VWNbO6 [Cm]
functional: DFT-r2SCAN
remark: doubtful: it includes the strain energy of another functional's geometry
enthalpy of formation: -2.46 eV atom⁻¹

Mg₃Ti₂O₇ [Cmc2₁]
functional: LAK
remark: doubtful: it includes the strain energy of another functional's geometry
enthalpy of formation: -3.19 eV atom⁻¹

CoPdNiSi₆ [P3m1]
functional: revTPSS
remark: doubtful: it includes the strain energy of another functional's geometry
enthalpy of formation: -0.41 eV atom⁻¹

HfZn₂Ge [P4/mmm]
functional: DFT-PBEsol
enthalpy of formation: -0.34 eV atom⁻¹

inverse perovskite rubidium auride oxide
functional: SevenNet-0 (machine-learned potential)
enthalpy of formation: -0.71 eV atom⁻¹

titanium disilicide [I4/mmm]
functional: PW91
remark: doubtful: it includes the strain energy of another functional's geometry
enthalpy of formation: -0.34 eV atom⁻¹
observed: TiSi2 (Fddd): formation enthalpy = -170.9 kJ/mol (powder, high-temperature calorimetry)

cubic double perovskite ScPb₂TaO₆
functional: DFT-r2SCAN
enthalpy of formation: -2.61 eV atom⁻¹

LiCaHSnO₄ [P2₁]
functional: PBE+D3(BJ)
remark: doubtful: it includes the strain energy of another functional's geometry
enthalpy of formation: -1.95 eV atom⁻¹

ordered Mg₀.₅Zn₀.₅O [P3m1]
functional: DFT (LDA)
enthalpy of formation: -2.46 eV atom⁻¹

CdPbSe2 [R-3m]
functional: PET-OMAD-S (machine-learned potential)
enthalpy of formation: -0.50 eV atom⁻¹

HfSiCSn [P3m1]
functional: DFT-PBEsol
enthalpy of formation: 0.39 eV atom⁻¹

Hf3WO8 [P-4m2]
functional: DFT-PBE
enthalpy of formation: -2.86 eV atom⁻¹

cryolite-type Na₃LuF₆
functional: PET-MAD-S 1.6 (machine-learned potential)
enthalpy of formation: -3.55 eV atom⁻¹

Hf10CrSb5 [I422]
functional: DFT-PBE
enthalpy of formation: -0.41 eV atom⁻¹

CaZn₃Te₄ [Amm2]
functional: DFT-PBE
enthalpy of formation: -0.61 eV atom⁻¹

zinc-blende InP [F-43m]
functional: SCAN
enthalpy of formation: -0.35 eV atom⁻¹
observed: formation enthalpy = -22 kcal/mol, or -0.477 eV/atom

CoPtFe₂ [P2/m]
functional: MACE-MPA-0 (machine-learned potential)
enthalpy of formation: -0.05 eV atom⁻¹

ScBi2S4I [P4/mmm]
functional: r2SCAN+rVV10
remark: doubtful: it includes the strain energy of another functional's geometry
enthalpy of formation: -0.81 eV atom⁻¹

ordered Sn₀.₈Ge₀.₂Se₂ [P3̄m1]
functional: PBE+D3(BJ)
enthalpy of formation: -0.32 eV atom⁻¹

GeTi₃O₈ [Cmmm]
functional: MACE-MPA-0 (machine-learned potential)
enthalpy of formation: -2.82 eV atom⁻¹

Sr2InFeSi2 [Pnma]
functional: DFT-PBE
enthalpy of formation: -0.24 eV atom⁻¹

VNi₃GeSi₃ [Pm]
functional: PET-OMat-S (machine-learned potential)
enthalpy of formation: -0.32 eV atom⁻¹

CaAgAs [P6₃/mmc]
functional: DFT-PBE
enthalpy of formation: -0.75 eV atom⁻¹

Zr4MoN5 [R-3m]
functional: MACE-MPA-0 (machine-learned potential)
enthalpy of formation: -1.42 eV atom⁻¹